{"formula": "trigonal BiGeSbO6", "sg": "P312", "xc": "DFT-r2SCAN", "cell volume per atom [A^3/atom]": 12.8}
{"formula": "AuScO2", "sg": "P63/mmc", "xc": "DFT-r2SCAN", "cell volume per atom [A^3/atom]": 13.8}
{"formula": "tetragonal NaIr2Si2", "sg": "I4/mmm", "xc": "DFT-r2SCAN", "cell volume per atom [A^3/atom]": 16.2}
{"formula": "cubic Ca4SnAs4", "sg": "P-43n", "xc": "DFT-r2SCAN", "cell volume per atom [A^3/atom]": 27.2}
{"formula": "trigonal ScHf3N4", "sg": "P-3m1", "xc": "DFT-r2SCAN", "cell volume per atom [A^3/atom]": 11.5}
{"formula": "monoclinic LaScW2N6", "sg": "C2/c", "xc": "DFT-HSE06", "cell volume per atom [A^3/atom]": 14.4}
{"formula": "orthorhombic thallous thiocarbonate", "sg": "Cmcm", "xc": "r²SCAN+rVV10", "cell volume per atom [A^3/atom]": 24.8}
{"formula": "triclinic Li11Ti5O16", "sg": "P-1", "xc": "DFT-r2SCAN", "cell volume per atom [A^3/atom]": 8.8}
{"formula": "rhombohedral palladium monoselenide", "sg": "R-3m", "xc": "DFT-r2SCAN", "cell volume per atom [A^3/atom]": 19.9, "measured": "PdSe (P42/mbc): volume 19.50 Å³/atom (153 K, diffraction)"}
{"formula": "monoclinic CaBi2O4", "sg": "C2/m", "xc": "r²SCAN+rVV10", "cell volume per atom [A^3/atom]": 16.7}
{"formula": "triclinic K8FeSb7S16", "sg": "P-1", "xc": "r²SCAN+rVV10", "cell volume per atom [A^3/atom]": 28.5}
{"formula": "orthorhombic V4B11", "sg": "Cmmm", "case": "treated as non-magnetic", "xc": "DFT-r2SCAN", "cell volume per atom [A^3/atom]": 7.8}